Calculated properties

compound  symmetry  system  functional  remark  result  experimental value
Sc3Hf2AlRh6  Immm  -1.2% biaxial strain in the (010) plane  MACE-MPA-0 (machine-learned potential)  without LO-TO splitting  highest Γ-point phonon frequency 271 cm^-1  -
ordered Sn0.25Ge0.75O2  P2/m  -  PBEsol  without LO-TO splitting  highest Γ-point phonon frequency 794 cm^-1  -
SrAu2CuSn  I-4m2  -  PET-MAD-S 1.6 (machine-learned potential)  -  bulk modulus B 67 GPa  -
Ti6Ga2N  I4/mmm  -  HSE06  -  formation enthalpy -0.7 eV/atom  -
NiAs-type SnCu  P63/mmc  +2.4% biaxial strain in the (10-10) plane  r2SCAN  without LO-TO splitting  highest Γ-point phonon frequency 202 cm^-1  -
ZrTiPd  Cmcm  -  PBEsol  -  density of states within about 0.4 eV of the Fermi energy 0.773 states/eV per atom; G_VRH 50.45 GPa; Hill-averaged Young's modulus 135.3 GPa; highest zone-center phonon frequency of the computed cell 269.2 cm^-1; ΔH_mix relative to Zr2Pd (I4/mmm) and Ti2Pd (I4/mmm) 38.31 meV atom⁻¹; VRH Poisson's ratio 0.341  -
ordered MgSe0.125Te0.875  P3m1  -  r2SCAN  without LO-TO splitting  highest Γ-point phonon frequency 310 cm^-1  -
PtTiCu2  Cmmm  -  HSE06  -  formation enthalpy -0.2 eV/atom  -
HfFeGa5  P4/mmm  -  HSE06  -  bulk modulus B 123 GPa  -
CaNi2PdZn2  P-3m1  -  MACE-MPA-0 (machine-learned potential)  -  average volume per atom 17 Å³/atom  -
Na2V2Br5Cl  Amm2  -  LDA  not the ground state  max. atomic spin moment m_s 2.866 μB  -
ordered Ge1.5Si1.5C  Pmm2  at 3 GPa  r2SCAN  -  unit-cell parameter a 3.494 Å; lattice parameter b 3.533 Å; unit cell dimension c 10.03 Å; density 4.376 g/cm³; average distance from each atom to its closest neighbor 2.119 Å; shortest Si–neighbor distance in the first coordination shell 2.004 Å  -
Nb2AuB2  Cmmm  -  HSE06  -  density of states within about 0.2 eV of the Fermi energy 0.239 states/eV per atom  -
VRu  P4/nmm  -  r2SCAN  -  unit-cell parameter a 2.940 Å; unit cell dimension c 6.212 Å; density 9.402 g/cm³; average distance from each atom to its closest neighbor 2.482 Å  -
MgTlAsCl6  P312  -  LDA  -  bulk modulus B 23 GPa  -
τ-manganese aluminum  -  -2.4% biaxial strain in the (110) plane, other dimensions held  HSE06  -  calculated bandgap 0.0 eV  -
ordered In0.8Al0.2P0.6Sb0.4  Imm2  -  HSE06  -  d_max from Sb to its first coordination shell 2.773 Å  -
ordered Zn0.5Cd0.5S0.25Se0.5Te0.25  Cm  -  SevenNet-0 (machine-learned potential)  -  polycrystalline shear wave velocity 1.686 km/s; θ_D from the mean sound velocity 188.4 K  -
Ta6RuCo  Pm-3  -  PBEsol  -  lowest zone-center optical phonon frequency (negative if imaginary) 97.85 cm^-1; λ 0.442; 300 K electron mean free path 4.620 nm  -
Rb2CdFCl3  Immm  -  PBEsol  -  mean clamped-ion dielectric constant 2.787; orientationally averaged refractive index in the long-wavelength limit 1.669  -
Al2PBi  I-42d  -1.5% uniaxial strain along [001]  r2SCAN  -  strain energy 1.147 meV atom⁻¹; axial stress under uniaxial loading (tensile positive) -0.945 GPa  -
HfTiN2O  I4mm  +1.6% biaxial strain in the (110) plane, other dimensions held  BLYP+U  -  strain energy 9.587 meV atom⁻¹; direction-averaged in-plane stress σ_ip (positive for tension) 5.641 GPa  -
Al5BN6  P31m  +3% uniaxial strain along [0001]  DD-RSH-CAM  -  calculated smallest valence-to-conduction band gap at the same k-point 6.571 eV  -
Cd2Al2O5  R3m  -  HSE06  -  formation enthalpy -2.0 eV/atom  -
ordered SnCd2Se0.5Te2.5  P3m1  on the lattice of Sn2Ge4SeTe5  rev-vdW-DF2  doubtful  density of states within about 0.4 eV of the Fermi energy 0.291 states/eV per atom  -
Co2PdSn4  R-3m  +0.75% biaxial strain in the (0001) plane  PBEsol  -  density of states within about 0.2 eV of the Fermi energy 0.615 states/eV per atom; strain energy 1.233 meV atom⁻¹; direction-averaged in-plane stress σ_ip (positive for tension) 1.362 GPa  -
Bi2As3P3S12  Pm  -  rVV10  -  highest zone-center phonon frequency of the computed cell 449.9 cm^-1  -
CuAgGa2Se2Te2  P1  on the lattice of CuAgAl2Se2Te2  PET-OMat-S (machine-learned potential)  -  lowest zone-center optical phonon frequency (negative if imaginary) 38.96 cm^-1  -
ordered Mg0.25Zn0.75Te  P-42m  on the lattice of MnZn3Te4  LDA  -  calculated bandgap 1.4 eV  unstrained Mg0.25Zn0.75Te (alloy, F-43m): band gap 2.4 eV (UV-vis-NIR transmittance)
ordered PrZnAl2Si0.5Ge0.5  Amm2  -  PBEsol  -  density of states within about 0.2 eV of the Fermi energy 1.586 states/eV per atom; electron spin polarization in an energy window around E_F 66.40 %; max. atomic spin moment m_s 2.129 μB  -
LaRhNi  Imma  -  r2SCAN  -  density 9.559 g/cm³; average distance from each atom to its closest neighbor 2.737 Å; unit-cell parameter a 5.098 Å; lattice parameter b 5.516 Å; unit cell dimension c 7.425 Å; Rh-site bond length averaged over the 6 nearest neighbours 2.680 Å  -
BeCd3S4  P-43m  +0.5% biaxial strain in the (001) plane  BLYP+D3(BJ)  -  strain energy 0.223 meV atom⁻¹; direction-averaged in-plane stress σ_ip (positive for tension) 0.326 GPa  -